Computed values

Mo₂CoPt₂CuAl₂ (P-4m2), on the lattice of Ti2CoPt2CuAl2; DFT-PBEsol; near-Fermi-level density of states (DOS, window half-width ≈ 0.2 eV) 1.121 states/eV per atom; spin polarisation near the Fermi level -12.84 %; largest atomic spin magnetic moment 0.980 Bohr magnetons
tin cadmium selenide Sn₅CdSe₆ (C2/m), on the lattice of Sn5GeSe6; DFT-r2SCAN; nearest-neighbor distance averaged over all atoms 2.909 angstrom; Cd-site bond length averaged over the 6 nearest neighbours 2.890 angstrom
Co₃Ni₅ intermetallic (P4/mmm); DFT-PBEsol; enthalpy of formation 0.0 eV per atom
C₆H₄Br₂S (P2₁/c); RS-DDH; calculated minimum direct band gap 4.627 eV
TiMnCoPt intermetallic (Pmmm); DFT-PBEsol; isotropic Young's modulus in the Voigt–Reuss–Hill (VRH) scheme 148.1 GPa; VRH Poisson's ratio 0.277; aggregate compressional wave velocity VP 4.066 km/s; vt (polycrystal) 2.259 km/s; Debye temperature from elastic constants 318.3 K
indium scandium phosphide In₃Sc₂P₅ (R-3m); vdW-DF3-opt1; near-Fermi-level density of states (DOS, window half-width ≈ 0.2 eV) 0.231 states/eV per atom
IrSeF (P3m1), on the lattice of IrSF; HSE06+D3; B0 74 GPa
MgCu₈ intermetallic (I4/mmm); DFT-r2SCAN; near-Fermi-level density of states (DOS, window half-width ≈ 0.2 eV) 0.289 states/eV per atom
Ga₃Se₃S (R-3m); TM; near-Fermi-level density of states (DOS, window half-width ≈ 0.4 eV) 0.265 states/eV per atom
sulvanite NbCu₃Te₄; DFT-HSE06; calculated minimum direct band gap 2.007 eV
InSeO3H (P-1); B1WC; calculated minimum direct band gap 3.665 eV
413 MAX phase Ti₄AlN₃, +5.4% shear strain between [1-100] and [11-20]; DFT-r2SCAN; nearest-neighbor distance averaged over all atoms 2.156 angstrom; shortest Al–neighbor distance in the first coordination shell 2.822 angstrom; maximum first-shell Al–neighbour separation r_max 3.051 angstrom
LuInCl6 (C2/m); HSE06+BSE (remark: doubtful); Eb (lowest direct exciton) 1.280 eV; optical gap (lowest bright exciton) 4.216 eV; real part of the complex refractive index at 589 nm with excitonic effects 1.898
silicon carbide (P3m1); MN12-SX; calculated electronic band gap 2.8 eV; vs experiment: SiC (3C): band gap = 2.3 eV (indirect; same value listed for 0 K and room temperature)
C48H26N20 (P-1), at 4.5 GPa; rVV10; volume per atom 9 Å³/atom; vs experiment: C48H26N20 (P-1) at ambient pressure: volume = 10.90 Å³/atom (200 K, diffraction)
lanthanum copper titanium sulfide La₃CuTiS₇ (P6₃); SevenNet-0 (machine-learned potential) (remark: without LO-TO splitting); ω_max(Γ) 407 cm⁻¹